Calculated properties

GaInN2 in P3m1; AM05; computed band-gap energy 0.34 eV; vs measured: In0.5Ga0.5N (alloy, wurtzite, P63mc): band gap 1.75 eV (film, 295 K, optical absorption)
AuCl4Sc in C2/m, at 6 GPa; HSE06; computed band-gap energy 2.00 eV
PtSSe, nanosheet, -2% biaxial strain in its plane; MS2; computed band-gap energy 1.74 eV
Al6AuHf4Mg in C2/m; PBEsol; computed band-gap energy 0.00 eV
3R-MoSe2 in R3m; PBEsol; computed band-gap energy 0.82 eV; vs measured: MoSe2 (3-layer polytype, R3m): optical gap 1.4 eV (nanostructure, 2 layers, 4 K, photoluminescence)
As3Ca4Cd4Cl4P in P-6m2, +1% biaxial strain in the (0001) plane, other dimensions held; PBE; computed band-gap energy 0.00 eV
orthorhombic perovskite strontium zirconate in Pnma, -2% uniaxial strain along [010]; PBE0@PBE; computed band-gap energy 6.44 eV
HfNbO4 in Pmmn, at 8 GPa; BLYP; computed band-gap energy 0.00 eV
AsGa2P in Cm, -2% uniaxial strain along [001]; AM05; computed band-gap energy 0.88 eV; vs measured: unstrained GaP0.5As0.5 (alloy, F-43m): band gap 2.05 eV
Al2Au in I4/mcm, +0.75% biaxial strain in the (110) plane; PBE; computed band-gap energy 0.00 eV; vs measured: unstrained Al2Au (Fm-3m): band gap 0 eV (a metal, no gap)
Mo4STe7 in Cm; rev-vdW-DF2; computed band-gap energy 0.54 eV
AsIn3Sb2 in P3m1; revPBE; computed band-gap energy 0.00 eV